First-principles data

- GeSi5 (Pmma): DFT (PBE) (remark: doubtful) average electron effective mass 0.27 mₑ
- BiCl3 (bismuth chloride), ultrathin sheet, biaxial in-plane strain ε = +1.2%: DFT (PBEsol) conduction band minimum below the vacuum level 4.39 eV
- VPt2Se6, sheet: r2SCAN meta-GGA electron work function 5.61 eV
- trigonal Ge2 Pt3 Si1 Ti3 (P3m1), ε_biax = +1% in the (0001) plane: DFT (PBE) E(ε) − E(0) 3.158 meV atom⁻¹, average in-plane normal stress (+ tensile, − compressive) 2.835 GPa
- Mo2 Nb1 Re1 S8, ultrathin sheet, biaxial in-plane strain ε = +1%: DFT (PBEsol) directional harmonic mean hole mass ⟨1/m_h*⟩⁻¹ 2.878 mₑ, E(ε) − E(0) 2.624 meV atom⁻¹, avg. in-plane σ_2D (tension > 0) 1.632 N/m
- monoclinic C1 O6 Si1 Sn1 (P2): HSE06@PBE theoretical E_g 4.65 eV
- orthorhombic Al1 Ga3 Sb4 (Pmm2): SevenNet-l3i5 (machine-learned potential) mean atomic volume 29.7 Å³ per atom
- B2 HfPt (Pm-3m): DFT (PBEsol) (remark: without LO-TO splitting) highest phonon wavenumber at q = 0 (without LO–TO splitting) 108 cm⁻¹
- half-Heusler LiInSn: PBE+D3(BJ) mean atomic volume 25.0 Å³ per atom [observed: volume = 24.80 Å³/atom (diffraction)]
- monoclinic Al3 In1 N2 P2 (Pm): DFT (PBE) ⟨d_NN⟩ (In site, 2-fold coordination) 2.221 Å
- tetragonal Al2 La1 Lu1 O6 (P4/mmm), pressurized to 4.5 GPa: DFT (PBE) theoretical E_g 3.30 eV
- BaTiO3 (C2221), +1.5% uniaxial strain along [001]: DFT (PBE) directional harmonic mean hole mass ⟨1/m_h*⟩⁻¹ 1.792 mₑ, E(ε) − E(0) 1.979 meV atom⁻¹, σ_uniaxial (tensile > 0) 3.259 GPa
- hexagonal Ca1 Ge1 Sb2 Zn1 (P-6m2): DFT-LDA (remark: doubtful: it includes the strain energy of another functional's geometry) formation enthalpy -0.23 eV per atom
- BiSbS3 (Cm): MACE-MPA-0 (machine-learned potential) (remark: doubtful: it includes the strain energy of another functional's geometry) formation enthalpy -0.23 eV per atom
- rhombohedral Al1 Ga4 N1 P4 (R3m): PET-OMat-S (machine-learned potential) Hill-averaged shear modulus G_H 46.82 GPa, VRH Young's modulus 118.6 GPa, single-crystal elastic constant C11 146.2 GPa, single-crystal elastic constant C12 60.28 GPa, single-crystal elastic constant C13 39.70 GPa, single-crystal elastic constant C33 190.1 GPa
- orthorhombic La1 N1 O2 Zr1 (Pmma): SevenNet-l3i5 (machine-learned potential) (remark: without LO-TO splitting) highest phonon wavenumber at q = 0 (without LO–TO splitting) 846 cm⁻¹